| compound | space group | system | theory | remark | result | expt. |
|---|---|---|---|---|---|---|
| Ni2GaO4 | Fd-3m | - | PBE+U | - | ΔEf -1.55 eV/atom | - |
| Al7Te10 | R32 | +0.5% biaxial strain in the (10-10) plane | DFT (PBEsol) | - | c lattice constant 17.98 Å; theoretical density 4.508 g cm⁻³; mean NN distance 2.610 Å; minimum first-shell coordination distance d_min of Al 2.565 Å; longest Al bond length in the first coordination shell 2.684 Å; ε⊥ (normal to the (10-10) plane) -0.282 % | unstrained Al7Te10 (R32): a = 14.395, c = 17.932 Å (crystal structure determination) |
| SnSi2O6 | C2 | -3% uniaxial strain along [100] | PET-MAD-S 1.6 (machine-learned potential) | without LO-TO splitting | highest-frequency Γ mode without LO–TO splitting 1070 cm^-1 | - |
| AgSbTe2 | R-3m | - | MACE-MPA-0 (machine-learned potential) | - | V/N 28.9 Å^3/atom | AgSbTe2 (P4/mmm): volume = 27.91 Å³/atom (293 K, diffraction) |
| PtFe | R-3m | -1% biaxial strain in the (0001) plane | DFT (r2SCAN) | not the ground state | calculated band gap 0.00 eV | unstrained PtFe (P4/mmm): band gap = 0 eV (metallic, no gap) |
| CoNi2Si6 | P-3m1 | +1.5% biaxial strain in the (0001) plane, other dimensions held | DFT (PBE) | - | mean NN distance 2.334 Å; minimum first-shell coordination distance d_min of Co 2.295 Å; longest Co bond length in the first coordination shell 2.351 Å | - |
| Zn4InFeO7 | P63/mmc | - | PBE+U | - | net magnetization 0.38 μ_B/atom | - |
| MoReS2Se2 | - | free-standing 2D crystal, +1.5% biaxial strain in its plane | DFT (r2SCAN) | doubtful | E_vac − EF 4.17 eV | - |